First-principles data

We ran r2SCAN+U on Al2Cs5CuNi2O10 (P1) and found that its volume is 20.9 Å3/atom.
We ran vdW-DF3-opt2 on Al2Ba3Si3 (Cmcm) and found that its volume is 28.1 Å3/atom.
We ran r2SCAN+rVV10 on ordered GeSe0.5S0.5 (R3m) and found that its volume is 21.7 Å3/atom.
When Al4S8Te (F-43m) is calculated with DFT (r2SCAN), the volume is 20.5 Å3/atom.
We ran DFT (r2SCAN) on HfSnO4 (Cmmm) and found that its volume is 12.3 Å3/atom.
When PtCdBi (F-43m) is calculated with r2SCAN+rVV10, the volume is 23.1 Å3/atom.
We ran DFT (r2SCAN) on AgIn2 (Fm-3m) and found that its volume is 24.2 Å3/atom. As measured, AgIn2 (I4/mcm) has a volume of 22.17 Å³/atom (diffraction).
When Al10Fe21Ta9 (P4/nmm) is calculated with DFT (r2SCAN), the volume is 12.6 Å3/atom.
When KBeCl2F (Pnma) is calculated with DFT (r2SCAN), the volume is 24.7 Å3/atom.
We ran DFT (r2SCAN) on marcasite-type As2Os and found that its volume is 17.1 Å3/atom. Measurements on it find a volume of 16.66 Å³/atom (298 K, diffraction).
When N5Sm4Ta (C2/m) is calculated with DFT (r2SCAN), the volume is 14.6 Å3/atom.
When Nd3Ni2O14Sb3 (C2) is calculated with r2SCAN+U, the volume is 12.8 Å3/atom.